DFT results

C12H24Cl2CuMn2N4O8 (P-1) by r2SCAN+rVV10 → electrons per atom (filled shells, Mn 3d) 5.2, band centre from the valence band top (filled shells, Mn 3d) -2.15 eV, electrons per atom (filled shells, C 2p) 2.5, band centre from the valence band top (filled shells, C 2p) -6.70 eV, electrons per atom (filled shells, O 2p) 4.7, band centre from the valence band top (filled shells, O 2p) -4.96 eV
MnBaS3 (#15) by r²SCAN → electron mass (at 9° from the normal to the ab plane) 0.62 m_e, electron mass (along b) 1.7 m_e, electron mass (at 9° from a) 2.3 m_e
BiSr4SbO (#107) by r2SCAN+rVV10 → elastic constant (C11) 91.0 GPa, elastic constant (C12) 22.6 GPa, elastic constant (C13) 23.3 GPa, elastic constant (C33) 60.0 GPa, elastic constant (C44) 25.7 GPa, elastic constant (C66) 36.1 GPa
In4Mg2La3 (#12) by r²SCAN → bulk modulus 49 GPa
Cu2Pd5Hf (#139) by r²SCAN → unscreened plasma energy of free electrons 2.89 eV, least unscreened plasma energy over polarisations 2.65 eV, lowest plasmon 8.82 eV, sunlight absorbed by an opaque piece 38 %, daylight through a 10 nm film 14 %, width of hyperbolic range 0.00 eV
LiCsCl2 (#129) by r2SCAN+rVV10 → mean Bader charge (Cs) 0.85 e, mean Bader charge (Li) 0.91 e, mean Bader charge (Cl) -0.88 e
In2Ca3P4 (#58) by r²SCAN → hole mass (along a) 0.18 m_e, hole mass (along b) 0.76 m_e, hole mass (along c) 0.85 m_e
Pd3GaAs (Pmc21) by r²SCAN → states at the Fermi level 0.37 per eV per atom
Ir2RuTi3 (#123) by r²SCAN → interband ε2 (0.5 eV) 48, interband ε2 (0.75 eV) 33, interband ε2 (1 eV) 26, interband ε2 (1.25 eV) 23, interband ε2 (1.5 eV) 21, interband ε2 (2 eV) 27
Mo2Sc4C3S3 (#15) by r²SCAN → states at the Fermi level 0.082 per eV per atom
Al3Mo (#12) by r²SCAN → volume 15.0 Å³ per atom [measured: Al3Mo (Cm): volume = 15.11 Å³/atom (diffraction)]
Ta2Hf2C3 (#12) by r²SCAN → resistivity times mean free path along worst axis 32.0 ×10⁻¹⁶ Ω m²
Ga3AgMg2 (#25) by r²SCAN → mean Bader charge (Mg) 1.58 e, mean Bader charge (Ag) -1.04 e, mean Bader charge (Ga) -0.71 e
IrCuF6 (#2) by r2SCAN+U → magnetisation 0.24 T
IrBr3 (C2/m) by r2SCAN+rVV10 → electron mass (at 7° from [101]) 0.76 m_e, electron mass (along b) 2.2 m_e, electron mass (at 7° from [10−1]) 2.6 m_e
Ti3Nb2B6 (Cmmm) by r²SCAN → mean Bader basin volume (Ti) 9.0 Å³, mean Bader basin volume (Nb) 13.8 Å³, mean Bader basin volume (B) 9.8 Å³
InZr4Mg (#65) by r²SCAN → width of hyperbolic range 0.00 eV, mean interband ε2 from 800 to 2500 nm 37
astrakhanite (Na2Mg(SO4)2·4H2O) by r²SCAN → elastic constant (C11) 59.9 GPa, elastic constant (C12) 26.4 GPa, elastic constant (C13) 27.5 GPa, elastic constant (C22) 59.5 GPa, elastic constant (C23) 18.6 GPa, elastic constant (C33) 76.5 GPa
SnCoFe2 (#216) by r²SCAN → nearest neighbours (Fe–Co) 2.59 Å, nearest neighbours (Fe–Fe) 2.59 Å, nearest neighbours (Fe–Sn) 2.59 Å
NiBi2YO6 (#146) by r2SCAN+U → elastic constant (C11) 194 GPa, elastic constant (C12) 130 GPa, elastic constant (C13) 86.5 GPa, elastic constant (C33) 141 GPa, elastic constant (C44) 49.8 GPa, elastic constant (C14) -3.6 GPa
YRu2Al2B (P4/mmm) by r²SCAN → interband ε2 (0.5 eV) 34, interband ε2 (0.75 eV) 32, interband ε2 (1 eV) 27, interband ε2 (1.25 eV) 18, interband ε2 (1.5 eV) 13, interband ε2 (2 eV) 11
platinum(IV) fluoride (#43) by r²SCAN → electron mass (along b) 4.9 m_e, electron mass (along c) 6.0 m_e, electron mass (along a) 8.7 m_e
CoNiBa2N2 (#47) by r²SCAN → electrons per atom (filled shells, N 2p) 4.4, band centre from the Fermi level (filled shells, N 2p) -3.48 eV
ScMgKS3 (#11) by r2SCAN+rVV10 → field gradient Vzz (K) -0.55 ×10²¹ V/m², field gradient's asymmetry (K) 0.59, quadrupole coupling size (K) 0.805 MHz, highest NQR line (K) 0.425 MHz, field gradient Vzz (Mg) 1.03 ×10²¹ V/m², field gradient's asymmetry (Mg) 0.50
MoLaBa2O6 (#12) by r2SCAN+U → mean electron effective mass 1.10 electron masses
Gd2BaSi3O10 (#11) by r²SCAN → mean Bader basin volume (Ba) 25.3 Å³, mean Bader basin volume (Gd) 14.8 Å³, mean Bader basin volume (Si) 2.8 Å³, mean Bader basin volume (O) 15.9 Å³
MgS (Pm-3n) by HSE → calculated least direct gap 4.09 eV, calculated band gap with spin-orbit coupling 4.08 eV
TlSbSiSe4 (#11) by r2SCAN+rVV10 → calculated least direct gap 1.60 eV, calculated band gap with spin-orbit coupling 1.28 eV
UTbCa2O6 (#146) by r2SCAN+U → volume 14.8 Å³ per atom
VBaOF4 (#43) by r2SCAN+U → distance to the next valence band of its spin 0.00 eV, distance to the valence top of the other spin 2.56 eV
SrCuSe2O6 (#15) by r²SCAN → elastic constant (C46) -11.7 GPa
TbNd2Tl3Te6 (#12) by r2SCAN+rVV10 → distance to the next valence band 0.90 eV